First-principles data

PBEsol predicts that Ti2Nb2N5 (Cmcm, #63) has an atomic volume of 10.5 Å^3/atom. r2SCAN+U gives NiTe2O5 (C2/c, #15) an atomic volume of 16.2 Å^3/atom. When NiTe2O5 (Pnma) is measured, the volume is 14.20 Å³/atom (diffraction). HSE06 gives NaSrLaWReO8(AsO4) (I-4, #82) an E_f of -2.29 eV atom⁻¹. r2SCAN predicts that EuBO3 (R-3c, #167) has a largest local moment of 5.98 μ_B, a magnetization of 1.11 T and an energy change from FM to the most stable non-FM ordering of 3 meV per magnetic atom. r2SCAN predicts that Ni5Ga2N (Imm2, #44) (no spin) has an atomic volume of 10.8 Å^3/atom. r2SCAN predicts that Ni4GeP (Pnma, #62) has a shear modulus μ of 54 GPa and an elastic modulus (E) of 147 GPa. HSE06 gives LaZnAsO (R-3m, #166) an E_f of -1.98 eV atom⁻¹. r2SCAN-L gives Ni12Ir4Ge10BAs5 (P1) a D_calc of 9.46 g/cm3 and a N(E_F) of 0.39 per eV per atom. HSE06, with the vacuum from r2SCAN+rVV10 gives a (0 1 0)-oriented TlBi5B10O24 surface (Pc, #7) an EA (HSE06, most stable surface) of 5.42 eV. HSE06 predicts that Hf2SnO6 (P42/mnm, #136) has an E_f of -2.94 eV atom⁻¹. r2SCAN predicts that MgCdZnAs2 (P21/m, #11) has an E_f of -0.37 eV atom⁻¹. r2SCAN predicts that RbKSeO3 (P-3m1, #164) has a net magnetization of 0.00 Bohr magnetons per atom. r2SCAN predicts that a (10-10)-oriented BeAl2C2 surface (P63/mmc, #194) has a VBM depth below vacuum of 4.02 eV. r2SCAN predicts that a (0 1 0)-oriented Y2OsPtAl2 surface (Pmc21, #26) has a workfunction of 2.92 eV. r2SCAN predicts that HfTi3Ru4 (Im-3m) has an atomic volume of 15.1 Å^3/atom. HSE06 predicts that Sr3Mg4ON4 (R-3m, #166) has a computed minimum vertical gap between the valence and conduction bands of 3.11 eV. HSE06 (with r2SCAN's spin-orbit coupling added) gives SbB3S6 (P-1, #2) (gap: HSE06, wavelength: 589, thickness: 500) a computed SOC-corrected band gap of 3.19 eV and a computed difference between the minimum direct and fundamental band gaps including spin–orbit coupling of 0.05 eV. RPBE gives a (0 1 0)-oriented Ni2RuRe3O12 surface (Cmmm, #65) an E_ads(H) from RPBE of -0.62 eV, an OH adsorption energy using the revised PBE functional of Hammer, Hansen and Nørskov of -0.04 eV and a RPBE adsorption energy difference ΔE_H − ΔE_OH of -0.57 eV. r2SCAN gives a (1 1 1)-oriented IrPt4Cu9Ga2 surface (I4/mmm, #139) (remark: on (111), C next to Ir, H to Ir and Pt) a dissociative chemisorption energy of CH4 with fragments on neighbouring sites at the r²SCAN level of -0.24 eV. r2SCAN gives a (10-12)-oriented Sr2Th3Sn3C surface (P63/mcm, #193) a surface formation energy of 0.83 J/m2. r2SCAN gives the (116) surface of Zr3Pt2CuIn2Sb (I-4m2) a surface formation energy of 1.79 J/m2. r2SCAN gives TiSi5O12 (C2, #5) a D_calc of 2.66 g/cm3, a decomposition energy ΔE_d (compound minus competing phases) of 39 meV/atom and an E_coh per atom of 6.48 eV atom⁻¹. r2SCAN, of the electrons alone, at long wavelengths gives fergusonite LaNbO4 (C2/c, #15) a birefringence of 0.096 and a refractive index of 2.103. In the lab, it shows a refractive index of 2.2 (at 589 nm, greatest principal value). r2SCAN predicts that Sc4Sb2O (I4/mmm, #139) has an E_f of -1.57 eV atom⁻¹.